Simulation summary

cubic In<sub>3</sub>As<sub>5</sub>O<sub>12</sub> in I-43m, cubic by r2SCAN meta-GGA => density 5.56 g/cm³, energy above competing phases 20 meV/atom, cohesive energy 4.25 eV/atom
monoclinic Cs<sub>20</sub>As<sub>4</sub>PoS<sub>15</sub>F<sub>8</sub> in Cm, monoclinic by r2SCAN meta-GGA => net magnetic moment 0.0 μB/atom
defect chalcopyrite cadmium thioaluminate in I-4, tetragonal by HSEsol => volume 22 Å³/atom; vs experimental value: volume = 22.82 Å³/atom (diffraction)
LiAlO2 in Pna21 by r2SCAN meta-GGA => density 2.72 g/cm³, energy above competing phases 6 meV/atom, cohesive energy 5.67 eV/atom; vs experimental value: density = 2.685 g/cm³ (β, orthorhombic)
tetragonal AlFe<sub>6</sub>Ge in P4/mmm, tetragonal, (113) face by r2SCAN meta-GGA => surface energy 2.1 J/m2
orthorhombic LuLaSe<sub>3</sub> in Pnma, orthorhombic, (011) face by r²SCAN+rVV10 => surface energy 0.8 J/m2
trigonal GaPHF in P-3m1, trigonal by r²SCAN+rVV10 => volume 17 Å³/atom
UCo2B2 in I4/mmm, (001) surface by r2SCAN meta-GGA => surface energy 2.2 J/m2
orthorhombic Ru<sub>4</sub>Ti<sub>3</sub>GaCu<sub>4</sub>O<sub>24</sub> in Immm, orthorhombic by r2SCAN meta-GGA => net magnetic moment 0.0 μB/atom
tetragonal Ba<sub>3</sub>GeO in P4<sub>2</sub>/nmc, tetragonal by r²SCAN+rVV10 => volume 30 Å³/atom
monoclinic SnHfO<sub>4</sub> in P2/c, monoclinic by HSE06 hybrid DFT => calculated band gap 5.2 eV
orthorhombic MgLi<sub>2</sub>O<sub>2</sub> in Ibca, orthorhombic, (110) face by r2SCAN meta-GGA => surface energy 1.3 J/m2
HfTaMoBi in I4/mmm by DFT (PBEsol) => density 12.80 g/cm³, energy above competing phases 92 meV/atom, states at Fermi level 0.81 per eV per atom
tetragonal BiNb<sub>6</sub>Te in P4mm, tetragonal, interstitial hydrogen (H<sub>i</sub>) by r2SCAN meta-GGA => change of the cell's net moment with one H atom added 0.00 μB
triclinic Sn<sub>6</sub>TiGa<sub>16</sub>NiO<sub>40</sub> in P1, triclinic by r²SCANh => calculated band gap 2.5 eV
trigonal SnSc<sub>2</sub>O in P3<sub>1</sub>21, trigonal, (02-21) face by r2SCAN meta-GGA => surface energy 1.1 J/m2
RbGa2Ge in I4/mmm by r²SCAN+rVV10 => formation energy -0.1 eV/atom
GdBi18Sb5Se36 in Pm by r²SCAN+rVV10 => formation energy -0.5 eV/atom
RhPdGa2 in P4/mmm by r2SCAN meta-GGA => volume 14 Å³/atom
rhombohedral MoW<sub>7</sub> in R-3m, rhombohedral, (13-41) face by r2SCAN meta-GGA => surface energy 3.8 J/m2
orthorhombic vanadium pentafluoride in Pnma, orthorhombic by r²SCAN+rVV10 => depth of the self-trapped electron's level 2.02 eV, electron self-trapping energy 0.93 eV, self-trapping energy of an electron on a metal or metalloid 0.93 eV
MnClF in Pmmn by r²SCAN+rVV10 => density 3.26 g/cm³, energy above competing phases 55 meV/atom, cohesive energy 4.12 eV/atom
tetragonal Al<sub>2</sub>GaCsAs<sub>2</sub>Te<sub>2</sub> in P4<sub>2</sub>/mmc, tetragonal by HSE06+D3 => calculated least direct gap 1.79 eV, calculated band gap with spin-orbit coupling 1.63 eV, density 4.92 g/cm³, energy above competing phases 37 meV/atom
cubic Ir<sub>2</sub>La<sub>2</sub>O in Fd-3m, cubic by r2SCAN meta-GGA => density 11.98 g/cm³, energy above competing phases 173 meV/atom, cohesive energy 6.57 eV/atom, states at Fermi level 0.57 per eV per atom